Q: What does DFT-PBEsol give for RuCuAl (Fmmm)?
A: The a is 4.634 Å, the b lattice parameter is 7.652 Å, the c is 8.962 Å, the theoretical density is 8.009 g/cm^3, the average nearest-neighbour interatomic distance is 2.364 Å and the minimum first-shell coordination distance d_min of Ru is 2.339 Å.

Task: estimate the PBE+D4 result for sinoite (disilicon dinitride oxide) ((010)-plane biaxial strain: +3.6%).
Answer: atomic volume 12.5 Å³ per atom
Measurements on unstrained Si2N2O (Cmc21) find a volume of 11.81 Å³/atom (diffraction).

Task: estimate the optB88-vdW result for monoclinic Sn4SSe2Te (Pm).
Answer: ΔEf -0.45 eV per atom

Task: estimate the DFT (LDA) result for trigonal MgCd2Te3 (P3m1).
Answer: atomic volume 33.4 Å³ per atom

Task: estimate the DFT-PBE result for tetragonal HgGa2Te4 (mercury gallium telluride) (I-4).
Answer: hole effective mass (harmonic mean over directions) 0.160 m_e

Q: What does DFT (LDA) give for tetragonal VTaO4 (I4_1md) ((001)-plane biaxial strain: +1%)?
A: The net magnetization is 0.33 μ_B/atom.

Q: What does DFT-PBEsol give for SnSi3O8 (C2/m)?
A: The calculated smallest valence-to-conduction band gap at the same k-point is 3.317 eV.

Q: What does DFT-PBEsol give for Ti4PdPt3Ge4 (P-43m)?
A: The electron effective mass m* is 0.54 m_e.

Task: estimate the PET-OMAD-S (machine-learned potential) result for LaYPt4Si4 (Cmmm).
Answer: arithmetic mean of the Voigt and Reuss shear moduli 31.30 GPa, VRH Young's modulus 87.51 GPa, Hill-averaged Poisson ratio 0.398, longitudinal wave speed cL in a polycrystal 4.212 km s⁻¹, speed of sound (shear waves, polycrystal) 1.735 km s⁻¹ and ΘD (elastic) 223.5 K

Q: What does DFT (r2SCAN) give for Hf3Cu4Ge2 (P-62m) (+2.4% uniaxial strain along [11-20])?
A: The calculated electronic band gap is 0.00 eV.

Q: What does DFT-PBEsol give for trigonal Mg2Cd3Zn3O8 (P3m1) ((11-20)-plane biaxial strain: -1.2%)?
A: The a is 3.337 Å, the c is 21.78 Å, the theoretical density is 5.537 g/cm^3, the average nearest-neighbour interatomic distance is 1.997 Å, the minimum first-shell coordination distance d_min of Cd is 2.142 Å and the largest Cd–ligand distance in the first coordination shell is 2.202 Å.

Task: estimate the revPBE result for tetragonal barium titanate (P4mm) ((100)-plane biaxial strain: -1.5%).
Answer: calculated electronic band gap 1.90 eV
In the lab, unstrained BaTiO3 (tetragonal, P4mm) shows a band gap of 3.2 eV.